Calculated properties

- Ce3Pd3Bi4 (space group I-43d): vdW-DF3-opt2 average volume per atom 24.8 Å^3/atom
- WAl4 (space group Cm): RPBE average volume per atom 16.5 Å^3/atom
- YAu3 (space group Pmmn): r²SCAN+D3 average volume per atom 19.4 Å^3/atom
- B2 LuIr (space group Pm-3m): HSE06+D3 average volume per atom 17.8 Å^3/atom; vs measured: volume 18.46 Å³/atom (diffraction)
- cubic Laves phase LuAl2: PET-MAD (a learned potential that was trained on r²SCAN), at its own relaxed structure and not DFT's average volume per atom 19.2 Å^3/atom
- monoclinic gallium telluride: r²SCANh average volume per atom 32.1 Å^3/atom; vs measured: volume 29.94 Å³/atom (diffraction)
- half-Heusler HoNiSb: optB88-vdW average volume per atom 21.1 Å^3/atom; vs measured: volume 20.46 Å³/atom (diffraction)
- ZrPt (space group Cmcm): DFT (r2SCAN) average volume per atom 19.1 Å^3/atom; vs measured: ZrPt (Pm-3m): volume 18.13 Å³/atom (diffraction)
- thallium bismuth telluride (space group R-3m): rev-vdW-DF2 average volume per atom 35.2 Å^3/atom
- beta-pyrochlore KOs2O6: HSE06+D3 average volume per atom 14.0 Å^3/atom; vs measured: volume 14.25 Å³/atom (diffraction)
- monoclinic Cu6Sn5: RPBE average volume per atom 19.0 Å^3/atom; vs measured: volume 17.78 Å³/atom (diffraction)
- monoclinic aluminum molybdate: revPBE+D3 (remark: D3 may have made this false) average volume per atom 14.7 Å^3/atom
- nickel phosphorus trisulfide (space group C2/m): r²SCAN+D4 average volume per atom 18.6 Å^3/atom
- CaBi2 (space group Cmcm): BLYP average volume per atom 33.9 Å^3/atom; vs measured: volume 30.82 Å³/atom (diffraction)
- C15 HfMo2: vdW-DF-cx average volume per atom 17.6 Å^3/atom; vs measured: volume 17.93 Å³/atom (diffraction)
- Tl3CuNb2Se12 (space group P2_1/c): MS2 average volume per atom 27.0 Å^3/atom; vs measured: volume 26.09 Å³/atom (175 K, diffraction)
- CeRh3 (space group Pm-3m): SCAN average volume per atom 16.2 Å^3/atom; vs measured: volume 16.28 Å³/atom (diffraction)
- tetragonal PbTiO3 (space group P4mm): B3LYP (remark: it relaxed far from the starting structure) average volume per atom 14.4 Å^3/atom; vs measured: volume 12.68 Å³/atom (298 K, diffraction)
- gray As (space group R-3m): BEEF-vdW (remark: it relaxed far from the starting structure) average volume per atom 31.1 Å^3/atom; vs measured: volume 21.52 Å³/atom (299 K, diffraction)
- K3Cu3Th2S7 (space group Cmcm): vdW-DF2 average volume per atom 25.4 Å^3/atom; vs measured: K3Cu3Th2S7 (Pbcn): volume 23.32 Å³/atom (273 K, diffraction)
- α-ThSi2-type lanthanum disilicide (space group I4_1/amd): PBE0 average volume per atom 21.7 Å^3/atom
- PdIn (space group Pm-3m): r²SCANh average volume per atom 17.3 Å^3/atom
- Li2PbGeS4 (space group I-42m): RPBE average volume per atom 22.4 Å^3/atom
- antifluorite potassium sulphide: r²SCAN-L average volume per atom 33.2 Å^3/atom; vs measured: volume 33.65 Å³/atom (diffraction)